Simulation summary

formula	symmetry	system	theory	calculated smallest direct gap [eV]	lab value
orthorhombic germanium(II) sulfide	Pnma	+1.6% uniaxial strain along [001], other dimensions held	TM	1.286	unstrained GeS (Pnma): smallest direct gap = 1.6 eV (single crystal, room-temperature absorption)
Hg3Pb2Se5	R3m	-	DFT (r2SCAN)	0.204	-
Ba6HfO8	Fm-3m	at 4 GPa	hybrid DFT (HSE06)	3.913	-
Y2BiSbO8	Cmmm	-	hybrid DFT (HSE06)	1.863	-